DFT results

formula; space group; case; method; volume [Å³ per atom]; expt.
NaLiRh5Au5In20; Cm; -; r²SCAN; 21.4; -
SmRu2Si2; I4/mmm; -; DFT-LDA; 16.3; -
Cs4Li3MgBiTe3; C2/m; -; HSE06+D3; 33.0; -
Cs3La4AgTe8; R3m; -; r²SCAN; 44.0; -
B2TeO6; R-3; -; r²SCAN; 11.6; -
BaLa2W6Si6C3; P4/mmm; -; r²SCAN; 16.8; -
Ba6Lu3Cu4InO10Se4; Cm; -; r²SCAN; 18.2; -
NaSr2(O2)3; P42/mnm; -; r²SCAN; 14.8; -
NiFe8Te8; Cmm2; -; r²SCAN; 23.2; -
NaSnP; R-3m; -; r2SCAN+rVV10; 23.6; -
LiGd2SiB3O10; Pc; -; r²SCAN; 9.6; -
Mn3Ni5; Cmmm; -; r²SCAN; 11.5; -
TiGe2; Cmcm; -; r²SCAN; 16.1; TiGe2 (Fddd): volume = 15.97 Å³/atom (diffraction)
hexagonal Nd(OH)3; -; -; r²SCAN; 9.6; -
AuScS2; R-3m; -; r²SCAN; 22.7; -
La3InTe5; Cmcm; -; r2SCAN+rVV10; 38.3; -
Al(TeO3)(OH); P21/m; -; r2SCAN+D4; 11.0; -
Mo15Sn2Bi2; P4/mmm; -; r2SCAN+rVV10; 18.4; -
hcp Y; -; non-spin-polarized; r²SCAN; 33.5; Y (P63/mmc): volume = 33.79 Å³/atom (diffraction)
Mo9O23F8; P1; -; r2SCAN+U+rVV10; 14.2; -
Ba3CaU4Pt8; Cmm2; -; r²SCAN; 25.7; -
CaPdAs; I41md; -; r2SCAN+rVV10; 21.2; -
CsHf6Zr3N12; P31m; -; GGA-PBEsol; 15.7; -
KSr2Y2Ge2O8(AsO4); Ibca; -; HSE; 14.3; -
Ni6GeAs2; P-62m; -; r²SCAN; 12.1; -
NaBiO3; R-3c; non-spin-polarized; r2SCAN+rVV10; 14.4; NaBiO3 (R-3): volume = 14.30 Å³/atom (diffraction)
Ir2InB; P-62m; -; r²SCAN; 15.0; -
Ni2PtSi6; Immm; -; DFT-LDA; 13.8; -
MoTe2O7; P21/c; -; r2SCAN+rVV10; 14.4; volume = 14.65 Å³/atom (diffraction)
GaSe; P-6m2; -; rev-vdW-DF2; 25.0; volume = 24.14 Å³/atom (diffraction)
CsZr4N5; R-3m; -; r²SCAN; 14.2; -
ZrC; P63/mmc; -; r²SCAN; 13.1; ZrC (Fm-3m): volume = 12.98 Å³/atom (298 K, diffraction)